First-principles data

## (101) InPt2Sc3 surface (space group #123), 12.6 Å slab
r2SCAN+SOC results
remark: doubtful: it includes the strain energy of another functional's geometry
surface energy: 1.52 J/m2

## (111) In3Yb surface (space group #221), 5.3 Å slab
LDA results
remark: 4f levels left out
calculated band gap: 0.00 eV

## Ti2SnN (space group P63/mmc), Pb substituting for Sn, 1 in 8
r2SCAN+SOC results
substitution energy: 0.53 eV

## Sn6Mg5Ca, (010) surface slab, thickness ≈ 14 Å, indexed as {110} in the underlying tetragonal cell
HSE03 results
work function: 3.76 eV

## (10-11) corundum-type vanadium trioxide surface (space group #167), 7.9 Å slab
vdW-DF-cx results
remark: doubtful
net magnetic moment: 0.36 μB/atom

## LaYAl2 (space group Fm-3m), neutral Y vacancy, 32-atom cell
r²SCAN results
mean outward shift of the defect site's first shell of neighbours: -0.018 Å
largest shift of a host atom: 0.095 Å

## TiNb2HfO8 (space group #25), neutral vacancy on the Nb sublattice (site 1 of 2), supercell size: 24 atoms
r²SCAN results
density of states within about 0.4 eV of the Fermi level: 0.462 states/eV per atom

## HgTl2SnI4 (space group C2/m), (010) surface, 11.6 Å film
HSE06 results
calculated band gap: 2.38 eV

## tungsten dioxydichloride (space group #9), atomically thin sheet, thickness 1 layer
MGGAC results
calculated band gap: 2.75 eV
lab value: bulk WO2Cl2 (Cc): band gap 2.8 eV (UV-vis diffuse reflectance)

## Ag2RhSr4, (110) surface slab, with a thickness of about 13 Å, orientation given in the ordered crystal's own axes
PBEsol results
calculated band gap: 0.00 eV

## In2Al2AsSb3 (space group P3m1), neutral Al vacancy (next to 1 As and 3 Sb), 32-atom cell
PBEsol results
remark: doubtful: the moment doesn't fit the electron count, so bands are partly filled on this k-mesh
net spin moment of the cell: 0.509 μB
largest spin moment on one atom: 0.059 μB

## Ga3PAsSb (space group #6), Cd incorporated on the Ga sublattice (site 6 of 6), 1 out of 12
PBEsol results
substitution energy: 0.78 eV